First-principles data

Q: What does r²SCAN+U+rVV10 give for triclinic CuNiO$_6$H$_6$ (P1, #1)?
A: The largest atomic moment is 0.97 μB, the magnetisation is 0.00 T and the lead of parallel spins over the best other order is -73 meV per magnetic atom.

Task: estimate the DFT-r2SCAN result for orthorhombic CaO$_6$ (Pmm2, #25).
Answer: largest atomic moment 0.33 μB, magnetisation 0.00 T and lead of parallel spins over the best other order -2 meV per magnetic atom

Q: What does DFT-r2SCAN give for tetragonal spinel Cr$_2$CuO$_4$?
A: The largest atomic moment is 2.30 μB, the magnetisation is 0.00 T and the lead of parallel spins over the best other order is -1 meV per magnetic atom.
As measured, Cr2CuO4 (I41/amd) has an ordered moment of 2.61 μB (for Cr, the total of its ferrimagnetic and antiferromagnetic components, at 2 K, by neutron diffraction, on a powder) and a saturation moment per atom of 0.071 μB (tetragonally distorted normal spinel, approximate value).

Q: What does r²SCAN+U give for rhombohedral Ni$_2$BiLaO$_6$ (R3, #146)?
A: The largest atomic moment is 1.66 μB, the magnetisation is 0.00 T and the lead of parallel spins over the best other order is -65.9 meV per magnetic atom.

Task: estimate the DFT-r2SCAN result for MnTiN2 (P3m1).
Answer: largest atomic moment 3.42 μB, magnetisation 0.00 T and lead of parallel spins over the best other order -491 meV per magnetic atom

Task: estimate the r²SCAN+U+rVV10 result for trigonal ThMnI$_6$ (P$\bar{3}$1m, #162).
Answer: largest atomic moment 4.62 μB, magnetisation 0.00 T and lead of parallel spins over the best other order -1 meV per magnetic atom

Q: What does r²SCAN+U+rVV10 give for CsMnBr3 (P63/mmc)?
A: The largest atomic moment is 4.54 μB, the magnetisation is 0.00 T and the lead of parallel spins over the best other order is -25 meV per magnetic atom.
In experiments on it, the ordered moment is 3.5 μB (CsNiCl3 type, for Mn, 4.5 K).

Q: What does r²SCAN+rVV10 give for rhombohedral VAlO$_3$ (R3c, #161)?
A: The largest atomic moment is 1.54 μB, the magnetisation is 0.50 T and the lead of parallel spins over the best other order is 11 meV per magnetic atom.

Q: What does DFT-r2SCAN give for tetragonal Cr$_2$AsO$_6$ (P4$_2$/mnm, #136)?
A: The largest atomic moment is 2.10 μB, the magnetisation is 0.69 T, the size of the spin polarisation at Fermi level is 100 % and the lead of parallel spins over the best other order is 18 meV per magnetic atom.

Task: estimate the DFT-r2SCAN result for hexagonal Ga$_5$AgGd$_3$ (P$\bar{6}$2m, #189).
Answer: largest atomic moment 7.19 μB, magnetisation 0.00 T, size of the spin polarisation at Fermi level 0.0 % and lead of parallel spins over the best other order -1 meV per magnetic atom

Q: What does r²SCAN+U give for orthorhombic VFe$_2$O$_4$ (Cmmm, #65)?
A: The largest atomic moment is 3.40 μB, the magnetisation is 0.15 T and the lead of parallel spins over the best other order is -36 meV per magnetic atom.
Experiment gives VFe2O4 (cubic inverse spinel, Fd-3m) a saturation moment per atom of 0.1043 μB (powder, 77 K, magnetometry).

Q: What does DFT-r2SCAN give for Li4Ag2F11 (P1)?
A: The largest atomic moment is 0.39 μB, the magnetisation is 0.00 T and the lead of parallel spins over the best other order is -2.2 meV per magnetic atom.

Q: What does DFT-r2SCAN give for tetragonal MnLaGeO (P4/nmm, #129) (remark: the magnetic order is undecided)?
A: The largest atomic moment is 3.55 μB, the magnetisation is 0.51 T, the size of the spin polarisation at Fermi level is 44 % and the lead of parallel spins over the best other order is 0.0 meV per magnetic atom.

Task: estimate the r²SCAN+U result for monoclinic Fe$_3$K$_2$O$_2$F$_7$ (C2, #5).
Answer: largest atomic moment 3.82 μB, magnetisation 0.00 T and lead of parallel spins over the best other order -240 meV per magnetic atom

Q: What does DFT-r2SCAN give for La2Rh5Te3 (P-4m2)?
A: The largest atomic moment is 0.78 μB, the magnetisation is 0.15 T, the size of the spin polarisation at Fermi level is 17 % and the lead of parallel spins over the best other order is 1 meV per magnetic atom.

Q: What does r²SCAN+U give for tetragonal MnCa$_3$SbF$_5$ (P4/nmm, #129)?
A: The largest atomic moment is 4.19 μB, the magnetisation is 0.00 T and the lead of parallel spins over the best other order is -285 meV per magnetic atom.

Q: What does DFT-r2SCAN give for tetragonal PtNiMn$_2$Sb$_2$ (I$\bar{4}$2d, #122)?
A: The largest atomic moment is 3.99 μB, the magnetisation is 0.86 T, the size of the spin polarisation at Fermi level is 49 % and the lead of parallel spins over the best other order is 137 meV per magnetic atom.

Q: What does DFT-r2SCAN give for monoclinic Fe$_2$Rb$_4$O$_3$ (C2/m, #12)?
A: The largest atomic moment is 2.50 μB.

Task: estimate the r²SCAN+U result for monoclinic Co$_2$Na$_3$O$_5$ (C2/m, #12).
Answer: largest atomic moment 0.95 μB, magnetisation 0.00 T and lead of parallel spins over the best other order -8 meV per magnetic atom

Task: estimate the DFT-r2SCAN result for tetragonal Ti$_5$GeTe$_2$ (I4/mcm, #140).
Answer: largest atomic moment 0.19 μB, magnetisation 0.08 T, size of the spin polarisation at Fermi level 12 % and lead of parallel spins over the best other order 3 meV per magnetic atom

Q: What does DFT-PBE give for orthorhombic Ga$_2$IrEu (Cmcm, #63)?
A: The largest atomic moment is 6.63 μB, the magnetisation is 0.98 T, the size of the spin polarisation at Fermi level is 50 % and the lead of parallel spins over the best other order is 5 meV per magnetic atom.

Q: What does DFT-r2SCAN give for hexagonal Fe$_6$Ge$_2$P (P$\bar{6}$2m, #189)?
A: The largest atomic moment is 2.57 μB, the magnetisation is 1.37 T, the size of the spin polarisation at Fermi level is 35 % and the lead of parallel spins over the best other order is 34 meV per magnetic atom.

Q: What does DFT-r2SCAN give for orthorhombic AgGd$_2$O$_4$ (Cmce, #64)?
A: The largest atomic moment is 6.85 μB, the magnetisation is 0.00 T and the lead of parallel spins over the best other order is -5 meV per magnetic atom.

Q: What does DFT-r2SCAN give for rhombohedral Co$_{17}$Th$_2$ (R$\bar{3}$m, #166)?
A: The largest atomic moment is 1.91 μB, the magnetisation is 1.27 T, the size of the spin polarisation at Fermi level is 69 % and the lead of parallel spins over the best other order is 96 meV per magnetic atom.
In experiments on Co17Th2 (R-3m), the saturation moment per atom is 1.27 μB (Th2Zn17 type, 0 K).